| Crystal | Space group | System | Functional | Result | experiment |
|---|---|---|---|---|---|
| CaZn2NSb | Pmmm | - | DFT (PBEsol) | lattice constant a 3.307 Å; lattice constant b 4.935 Å; lattice constant c 5.329 Å; density 5.854 g/cm³; mean distance to the nearest neighbour 2.326 Å; shortest distance from Ca to its first shell of neighbours 2.467 Å | - |
| VReSe2S2 | - | sheet, -0.5% uniaxial strain in its plane, at right angles to a shortest lattice vector | DFT (PBE) | lattice constant a 3.203 Å; lattice constant b 5.522 Å; mean distance to the nearest neighbour 2.395 Å; height between the outermost atoms 3.380 Å; shortest distance from S to its first shell of neighbours 2.337 Å; longest distance from S to its first shell of neighbours 2.381 Å | - |
| Ba2Bi | I4/mmm | -1% isotropic strain within the (001) plane | DFT (PBE) | lattice constant a 5.319 Å; lattice constant c 19.40 Å; density 5.853 g/cm³; mean distance to the nearest neighbour 3.649 Å; shortest distance from Ba to its first shell of neighbours 3.612 Å; longest distance from Ba to its first shell of neighbours 4.648 Å | - |
| α-GeTe | - | - | rev-vdW-DF2 | lattice constant a 4.211 Å; lattice constant c 10.80 Å; density 6.013 g/cm³; mean distance to the nearest neighbour 2.846 Å | a = 4.17, c = 10.71 Å (rhombohedral), density = 6.14 g/cm³ |
| K2Na3Ag3Se4 | Cm | -2% isotropic strain within the (001) plane | DFT (PBE) | lattice constant a 17.28 Å; lattice constant b 4.546 Å; lattice constant c 9.902 Å; density 3.854 g/cm³; mean distance to the nearest neighbour 2.757 Å; shortest distance from Se to its first shell of neighbours 2.489 Å | - |
| Y3Ni13B2 | P6/mmm | +1.5% isotropic strain within the (0001) plane | DFT (PBEsol) | lattice constant a 4.948 Å; lattice constant c 10.67 Å; density 7.717 g/cm³; mean distance to the nearest neighbour 2.306 Å; shortest distance from B to its first shell of neighbours 2.018 Å; longest distance from B to its first shell of neighbours 2.018 Å | unstrained Y3Ni13B2 (P6/mmm): a = 4.952, c = 10.906 Å (1.8 K, neutron powder diffraction) |
| Ag5CuSn2 | Pmm2 | -1% isotropic strain within the (100) plane | DFT (PBE) | lattice constant a 4.849 Å; lattice constant b 5.865 Å; lattice constant c 5.215 Å; density 9.407 g/cm³; mean distance to the nearest neighbour 2.899 Å; shortest distance from Ag to its first shell of neighbours 2.861 Å | - |
| Ta3Fe5B2 | P4/mbm | - | DFT (PBE) | lattice constant a 8.750 Å; lattice constant c 2.988 Å | - |
| zinc-blende GaN | - | - | DFT (PBEsol) | lattice constant a 4.498 Å; density 6.111 g/cm³; mean distance to the nearest neighbour 1.948 Å; shortest distance from Ga to its first shell of neighbours 1.948 Å; longest distance from Ga to its first shell of neighbours 1.948 Å | a = 4.5 Å (cubic), density = 6.095 g/cm³ (zincblende) |
| FeNi4 | C2/m | -0.8% [100] uniaxial strain | DFT (PBE) | lattice constant a 8.230 Å; lattice constant b 2.492 Å; lattice constant c 6.132 Å; density 8.772 g/cm³; mean distance to the nearest neighbour 2.475 Å; shortest distance from Fe to its first shell of neighbours 2.476 Å | unstrained Fe0.2Ni0.8 (alloy, fcc, Fm-3m): density = 8.65 g/cm³ (298 K) |
| TaMo | Cmmm | - | DFT (PBEsol) | lattice constant a 3.196 Å; lattice constant b 4.616 Å; lattice constant c 4.433 Å; density 14.06 g/cm³; mean distance to the nearest neighbour 2.732 Å | - |
| Pb3Ti2SiO9 | P4/mmm | under an applied pressure of 10 GPa | DFT (PBEsol) | lattice constant a 3.821 Å; lattice constant c 11.26 Å; density 8.989 g/cm³; mean distance to the nearest neighbour 2.019 Å; shortest distance from Si to its first shell of neighbours 1.714 Å; longest distance from Si to its first shell of neighbours 1.910 Å | - |
| Ru3Pt | Pmm2 | -0.8% [010] uniaxial strain | DFT (PBEsol) | lattice constant a 2.723 Å; lattice constant b 4.269 Å; lattice constant c 4.705 Å; density 15.13 g/cm³; mean distance to the nearest neighbour 2.640 Å; shortest distance from Ru to its first shell of neighbours 2.631 Å | - |
| Sn2Ge2SSe3 | Pm | +3% isotropic strain within the (001) plane | r2SCAN+rVV10 | lattice constant a 9.344 Å; lattice constant b 4.033 Å; lattice constant c 10.96 Å; density 5.242 g/cm³; mean distance to the nearest neighbour 2.587 Å; shortest distance from Ge to its first shell of neighbours 2.409 Å | - |
| FeCo2Ni4Au | Pmm2 | +1% isotropic strain within the (100) plane | DFT (PBEsol) | lattice constant a 3.537 Å; lattice constant b 3.636 Å; lattice constant c 7.098 Å; density 11.01 g/cm³; mean distance to the nearest neighbour 2.461 Å; shortest distance from Ni to its first shell of neighbours 2.425 Å | - |
| Fe3Pt2Ni3 | P4mm | -4.5% [110] uniaxial strain | DFT (PBEsol) | lattice constant a 3.536 Å; lattice constant c 7.559 Å; density 12.91 g/cm³; mean distance to the nearest neighbour 2.445 Å; shortest distance from Fe to its first shell of neighbours 2.445 Å; longest distance from Fe to its first shell of neighbours 2.692 Å | - |